[DFT-r2SCAN] Sc2Au3In in P-3m1, neutral V_{Sc} center (next to 8 Au and 6 In), 36-site supercell: density of states within about 0.4 eV of the Fermi energy = 0.484 states/eV per atom
[DFT (LDA)] Ba4SrO5 in I4/m, As_{O} center (next to 4 Ba and 2 Sr), 1/20 substitution: total magnetization of the cell = 1 Bohr magnetons, maximum site-projected spin moment = 0.636 Bohr magnetons
[DFT-PBEsol] Ti2Ge in I4/mcm: density of states within about 0.4 eV of the Fermi energy = 0.664 states/eV per atom
[rVV10] 1T-VSe2 in P-3m1, In substituting for V, 1 in 9 (remark: doubtful): total magnetization of the cell = 0.000 Bohr magnetons, maximum site-projected spin moment = 0.000 Bohr magnetons
[r2SCAN+D3(BJ)] LiC2HO2 in P-1, As_{O} center (site 2 of 2), 1/16 substitution (remark: doubtful: the cell isn't fully relaxed): total magnetization of the cell = 1 Bohr magnetons, maximum site-projected spin moment = 0.245 Bohr magnetons
[DFT-r2SCAN] α-V2O5 in Pmmn, As substituting for O (1-fold site), 1 in 20 (remark: doubtful): ΔE_sub = 2.20 eV
[HISS] Pd5Au4Bi in P4/mmm, (110) surface, 4.7 Å film: density of states within about 0.2 eV of the Fermi energy = 0.306 states/eV per atom
[DFT-HSE06] CeS2 in Fm-3m: calculated band-gap energy = 1.69 eV
[DFT-PBEsol] Nb5In in P4/mmm: calculated band-gap energy = 0.00 eV
[DFT-HSE06] Ca2PdAu in Fm-3m, (110) facet, 10.0 Å thick film: density of states within about 0.2 eV of the Fermi energy = 0.329 states/eV per atom
[r2SCAN+D3(BJ)] Pd2AuSn in P4/mmm, neutral V_{Au} center, 32-site supercell: density of states within about 0.4 eV of the Fermi energy = 0.455 states/eV per atom
[DFT (LDA)] CoCu2Al, film with its surfaces parallel to the (11-20) planes, ~8 Å thick, outermost Al replaced by Sn: calculated band-gap energy = 0.00 eV
[DFT-r2SCAN] PtTe in P63/mmc, Sb_{Pt} center, 1/16 substitution: unit-cell parameter a = 4.274 Å, unit-cell parameter c = 5.677 Å, average distance from the dopant site to its 8 nearest neighbors = 2.993 Å, relative change in volume per atom = 2.633 %
[DFT-PBEsol] NaYP2O7 in P21, Ge substituting for P (site 1 of 2), 1 in 8: total magnetization of the cell = 0.998 Bohr magnetons, maximum site-projected spin moment = 0.237 Bohr magnetons
[SevenNet-l3i5 (machine-learned potential)] TiCoPtAl in R3m, Nb_{Ti} center, 1/8 substitution: ΔE_sub = 1.01 eV
[SG4] ScOCl in Pmmn, 2D sheet, 2 monolayers: calculated smallest direct gap = 4.240 eV
[DFT-r2SCAN] Ti2As in P31m, Sc substituting for Ti (12-fold site), 1 in 18: unit-cell parameter a = 6.827 Å, unit-cell parameter c = 3.604 Å, average distance from the dopant site to its 12 nearest neighbors = 2.887 Å, relative change in volume per atom = 1.191 %
[DFT-r2SCAN] BaAs3 in C2/m: unit-cell parameter a = 10.22 Å, lattice parameter b = 7.837 Å, unit-cell parameter c = 6.100 Å, volumetric mass density = 5.360 g/cm3, average nearest-neighbor distance = 2.661 Å, β angle of the conventional unit cell = 113.3 deg [experiment: a = 10.162 Å (quoted crystal data, on the paper's own axes)]
[optB88-vdW] Y2Pt4NiGa3 in C222: density of states within about 0.4 eV of the Fermi energy = 0.552 states/eV per atom
[DFT-HSE06] tetragonal zircon BiVO4, Gd_{Bi} center, 1/6 substitution: calculated widest DOS gap near the Fermi level EF = 3.680 eV, calculated HOMO-LUMO gap = 3.680 eV, total magnetization of the cell = 7 Bohr magnetons, maximum site-projected spin moment = 6.845 Bohr magnetons
[rev-vdW-DF2] InGaSb2 in Pmc21, (110) facet, 11.6 Å thick film: EA = 4.09 eV
[DFT-r2SCAN] hexagonal Mn3Ge, W_{Ge} center, 1/6 substitution: unit-cell parameter a = 5.371 Å, unit-cell parameter c = 4.370 Å, average distance from the dopant site to its 12 nearest neighbors = 2.697 Å, relative change in volume per atom = -2.894 %
[DFT-PBEsol] BaIrGa6 in P4/mmm, neutral Ga_{Ir} center, relative to the pure elements, supercell of 32 atoms: formation energy = 0.86 eV
[DFT-r2SCAN] Ru3IrCu2Al6 in P4/mmm, neutral Al vacancy (next to 6 Al, 4 Cu and 4 Ir), 48-atom cell, from the pure elements: formation energy = 1.69 eV
[PET-OMat-S (machine-learned potential)] CuPS in Pnma, C_{P} center, 1/8 substitution: ΔE_sub = 2.18 eV
[DFT-r2SCAN] GaAl6P2As5 in Imm2, neutral Al_{i} center, relative to the pure elements, supercell of 28 atoms: formation energy = 3.39 eV
[HSEsol] CaAu10Cu2 in P-1, neutral N_{i} center, 26-site supercell: density of states within about 0.4 eV of the Fermi energy = 0.242 states/eV per atom
[DFT-r2SCAN] Hf2Ta3Nb3C8 in C2/m: unit-cell parameter a = 11.04 Å, lattice parameter b = 6.372 Å, unit-cell parameter c = 6.387 Å
[MACE-MPA-0 (machine-learned potential)] Mo3RuCo2Si3 in P3m1: bulk modulus = 170 GPa
[HISS] α-TiCr2, Mo_{Cr} center, 1/16 substitution: density of states within about 0.4 eV of the Fermi energy = 0.384 states/eV per atom
[HISS] SrNiF4 in Cmc21, (010) facet, 21.5 Å thick film (remark: not the ground state): maximum site-projected spin moment = 1.816 Bohr magnetons
[DFT-HSE06] Yb3AuIn3Ge2 in P-62m, (10-10) surface, 18.9 Å film (remark: doubtful: it includes the strain energy of another functional's geometry): γ_surf = 0.86 J/m2